Computed values

## CaZn₂Sb₂ (P3̄m1)
HSE06 results
calculated band-gap energy: 0.44 eV
experimental value: band gap 0.26 eV (polycrystal, thermal gap from the Seebeck maximum)

## Hg₂Au₄SeS₃ (P2₁)
HSE06 results
calculated band-gap energy: 1.88 eV

## Sr₂Rh₂Sn (Fdd2)
r2SCAN results
calculated band-gap energy: 0.00 eV

## Ba₃In₂O₅Cl₂ (I4/mmm)
an optimally tuned hybrid with spin-orbit coupling results
calculated band-gap energy: 3.65 eV

## CsLuMo₂O₈ (Pccm)
HSE06 results
calculated band-gap energy: 5.00 eV

## LuZnPSe (P6₃mc)
HSE06 results
calculated band-gap energy: 1.52 eV

## CsCl-type common salt
PBE results
calculated band-gap energy: 3.97 eV
experimental value: NaCl (cubic, Fm-3m): band gap 8.8 eV

## Ag2SiTe3 (Imm2)
HSE06 results
calculated band-gap energy: 0.00 eV

## CsNaThF6 (F-43m)
HSE06 results
calculated band-gap energy: 8.71 eV

## AgMo3O6(PO4)2 (P21/m)
r2SCAN+U results
calculated band-gap energy: 1.92 eV

## Sr₂SiS₄ (Ama2)
HSE06 results
calculated band-gap energy: 4.43 eV
experimental value: Sr2SiS4 (monoclinic P21/m): band gap 4.35 eV (powder, diffuse reflectance)

## HgSi2O5 (C2)
r2SCANh results
calculated band-gap energy: 4.80 eV

## Bi₄Te₃S₃ (R3m)
r2SCAN+D4 results
calculated band-gap energy: 0.57 eV
experimental value: Bi2Te1.5S1.5 (alloy, R-3m): band gap 0.2 eV (ARPES at 10-80 K)

## Mn6Ru2Zn (I4/mmm)
r2SCAN results
calculated band-gap energy: 0.00 eV

## antifluorite disodium telluride
HSE06 results
calculated band-gap energy: 2.88 eV

## orthorhombic antiperovskite Ca₃AsN
r2SCAN+rVV10 results
calculated band-gap energy: 1.21 eV

## RbCuO₂ (Cmcm)
HSE06 results
calculated band-gap energy: 3.04 eV

## SrHg(SeO₃)₂ (P2₁/c)
HSE06 results
calculated band-gap energy: 4.69 eV

## K2PtI6 (R-3)
r2SCAN+rVV10 results
calculated band-gap energy: 0.98 eV
experimental value: K2PtI6 (P4/mnc): optical gap 1.36 eV (powder)

## ThTiCl8 (C2)
r2SCAN+rVV10 results
calculated band-gap energy: 2.53 eV

## Na3CuC4 (R-3m)
DD-r2SCANH with spin-orbit coupling results
calculated band-gap energy: 5.09 eV

## cotunnite-type lead difluoride
HSE06 results
calculated band-gap energy: 5.48 eV
experimental value: PbF2 (phase not stated): band gap 5.8 eV (300 K)

## La₂HfC₂ (P3̄m1)
r2SCAN+rVV10 results
calculated band-gap energy: 0.00 eV

## Ra2AlNbO6 (Fm-3m)
r2SCAN results
calculated band-gap energy: 3.45 eV

## Lu₂Ni₃Si₅ (Ibam)
PBE results
calculated band-gap energy: 0.00 eV

## calcium carbonate (CaCO₃) (Pna2₁)
HSE06 results
calculated band-gap energy: 7.06 eV

## Lu₂(SO₄)₃ (C2)
HSE06 results
calculated band-gap energy: 7.40 eV

## Li₁₀Cr₂N₇ (R3̄)
r2SCAN results
calculated band-gap energy: 0.00 eV

## La₅Sn₄ (Cmce)
PBE results
calculated band-gap energy: 0.00 eV

## CdPbPo2 (P-421m)
HSE06 results
calculated band-gap energy: 0.29 eV

## MoSiO₅ (Cc)
HSE06 results
calculated band-gap energy: 3.65 eV

## Ca3SbBO3 (P63/mmc)
HSE06 results
calculated band-gap energy: 2.89 eV